compound; space group; case; theory; remark; result; expt.
orthorhombic gadolinium scandate; -; +1% uniaxial strain along [100]; GGA-PBEsol; without LO-TO splitting; ω_max(Γ) 648 cm^-1; unstrained GdScO3 (Pnma): highest zone-centre phonon = 669 cm⁻¹ (single crystal, polarized Raman scattering at room temperature)
monoclinic Mg2Cd2STe3; Cm, no. 8; at 1 GPa; WC; -; average volume per atom 30.2 Å3/atom; -
trigonal In2AlN2As; P3m1, no. 156; -; AM05; -; average volume per atom 17.7 Å3/atom; -
tetragonal CaAgZnSi2; I-4m2, no. 119; -; OFR2; -; average volume per atom 18.1 Å3/atom; -
tetragonal ScRhAu2; P4/mmm, no. 123; -1.5% uniaxial strain along [110]; PET-MAD-S 1.6 (machine-learned potential); -; average volume per atom 16.6 Å3/atom; -
tetragonal InGaAl2P4; P-42m, no. 111; -; GGA-PBEsol; without LO-TO splitting; ω_max(Γ) 425 cm^-1; -
cubic VTaNbIr; F-43m, no. 216; -; GGA-PBEsol; without LO-TO splitting; ω_max(Γ) 233 cm^-1; -
hexagonal MnGa2; P6/mmm, no. 191; -; GGA-PBEsol; -; average volume per atom 14.6 Å3/atom; -